## In3Ga2PAs4 (Cm)
DFT-PBE results
computed highest occupied to lowest unoccupied eigenvalue gap: 0.000 eV

## ordered Mg0.5Zn0.5O (Cm, no. 8)
BLYP+D3 results
computed width of the largest electronic gap close to E_F: 2.357 eV
computed highest occupied to lowest unoccupied eigenvalue gap: 2.357 eV
measured: Mg0.5Zn0.5O (alloy): band gap 4.5 eV (film)

## ordered In0.5Ga0.5P (Amm2, no. 38)
GFN1-xTB (tight binding) results
mean atomic volume: 24.0 Å³ per atom

## Ni3Ga2Sb2 (C2/m)
MACE-MPA-0 (machine-learned potential) results
modulus of rigidity (Hill average): 28.79 GPa
Hill-averaged Young's modulus: 76.28 GPa

## Ga2SbP (P-4m2)
PET-OMat-S (machine-learned potential) results
modulus of rigidity (Hill average): 36.36 GPa
Hill-averaged Young's modulus: 89.65 GPa
mixing energy relative to GaSb and GaP in the F-43m structure: 69.11 meV per atom
Poisson's ratio from the Hill-averaged bulk and shear moduli: 0.233
speed of sound (longitudinal, polycrystalline): 4.661 km s⁻¹
polycrystalline transverse sound velocity: 2.751 km s⁻¹

## ordered Ge0.5Si2.5N4 (Pm, no. 6), substitutional S impurity at the N site (site 3 of 8), 1 in 16
DFT-PBE results
ΔE_sub: 4.58 eV

## In2PBr (Pmn2_1, no. 31)
DFT-PBEsol results
polycrystalline transverse sound velocity: 1.628 km s⁻¹
θ_D from elastic constants: 181.0 K

## As2STe2 (Cm, no. 8), (010) surface, 3.9 Å film
DFT-PBEsol results
valence band maximum below the vacuum level: 5.37 eV

## Cs2KScH6 (Fm-3m, no. 225)
DFT-PBEsol results
conduction-band effective mass: 0.76 m_0

## CuAu-ordered GaP0.5As0.5
GFN1-xTB (tight binding) results
bulk modulus: 63 GPa

## B2 cobalt monosilicide, substitutional Ni impurity at the Co site, 1 in 16
DFT-r2SCAN results
largest on-site spin moment: 0.997 μ_B

## GeBiSbSe4 (R3m, no. 160), neutral Se-on-Sb antisite, 28-atom cell, from the pure elements
rev-vdW-DF2 results
formation energy: 1.38 eV

## ScGaO3 (C2/m), (100) surface, 19.0 Å film
DFT-PBE results
mean distance to the closest neighbouring atom: 1.905 Å
slab thickness between the outermost nuclei: 16.84 Å
minimum distance between any two atoms: 1.843 Å

## Ga5AlPAs5 (Pm)
DFT-PBE results
lattice parameter along the a axis: 6.991 Å
unit-cell parameter b: 4.036 Å
unit-cell edge length c: 9.874 Å

## α-quartz silicon dioxide (P3_221, no. 154)
PBE0@PBE results
computed minimum direct energy gap: 8.870 eV
measured: SiO2 (P42/mnm): optical gap 8.75 eV (single crystal, 290 K, optical absorption threshold)

## germanium phosphide (GeP), nanosheet
revTPSS results
valence band maximum below the vacuum level: 5.61 eV

## PdNiGeSi (Pmn2_1, no. 31), (100) surface, 5.0 Å film
PET-OMat-S (machine-learned potential) results
surface energy per unit area: 1.13 J m⁻²

## BaPd2Bi2 (P4/mmm, no. 123)
TPSS results
computed energy gap: 0.00 eV

## B1 magnesium sulphide, (001) surface, 7.8 Å film
r2SCAN+rVV10 results
valence band maximum below the vacuum level: 5.86 eV

## InAlAsSb (R3m, no. 160), substitutional Se impurity at the As site, 1 in 7
DFT-PBEsol results
remark: doubtful
density of states within about 0.4 eV of the Fermi energy: 0.138 states/eV per atom

## HfPtTe4 (C2/m)
PBE+D3(BJ) results
remark: doubtful: the cell and its end members may not have kept one structure
mixing energy relative to PtTe2 and HfTe2 in the P-3m1 structure: 147.0 meV per atom

## In2TeSe (C2/m), sheet, 2 layers
HSE06@PBE results
computed minimum direct energy gap: 1.593 eV

## CoNiGeSi (P4mm, no. 99), (110) surface, 6.6 Å film
DFT (LDA) results
electron work function: 4.96 eV

## MoReS4 (Pm, no. 6)
DFT (LDA) results
density of states within about 0.2 eV of the Fermi energy: 0.467 states/eV per atom

## CrTaSe4 (Pmn2_1, no. 31), nanosheet, 1 layer
rev-vdW-DF2 results
electron work function: 5.28 eV

## cubic boron phosphide, neutral Li interstitial, 54-atom cell, P-rich
DFT-PBEsol results
remark: doubtful
formation energy: 1.74 eV

## Pb3C2Ge (P3m1, no. 156), neutral Ge-site vacancy, 24-atom cell
DFT-PBE results
density of states within about 0.4 eV of the Fermi energy: 0.283 states/eV per atom

## TiAlAs (Fdd2, no. 43)
PW91 results
computed energy gap: 0.00 eV

## α′-CoFe, (110) surface, 8.0 Å film
DFT-r2SCAN results
magnetic moment per atom: 2.36 Bohr magnetons per atom

## InGa2Al2As5 (Cm, no. 8)
PET-MAD-S 1.6+D3(BJ) (machine-learned potential) results
lowest optical-branch frequency at the BZ center (negative for an imaginary mode): 55.46 cm-1

## Li5Zn (P-62m)
PET-MAD-S 1.6 (machine-learned potential) results
modulus of rigidity (Hill average): 10.27 GPa
Hill-averaged Young's modulus: 26.50 GPa
highest Γ-point phonon frequency of the simulation cell: 368.8 cm-1
Poisson's ratio from the Hill-averaged bulk and shear moduli: 0.290
speed of sound (longitudinal, polycrystalline): 4.684 km s⁻¹
polycrystalline transverse sound velocity: 2.549 km s⁻¹

## diamond cubic Si (Fd-3m)
GFN1-xTB (tight binding) results
modulus of rigidity (Hill average): 47.00 GPa
Hill-averaged Young's modulus: 118.8 GPa
C11: 129.3 GPa
C12: 61.38 GPa
C44: 58.43 GPa
measured: shear modulus 66.7 GPa (298 K, Voigt-Reuss-Hill average), Young's modulus 160 GPa (diamond), C11 166 GPa (cubic, single crystal, 298 K), C12 63.93 GPa (diamond, 293 K), C44 79.6 GPa (single crystal, 298 K, adiabatic)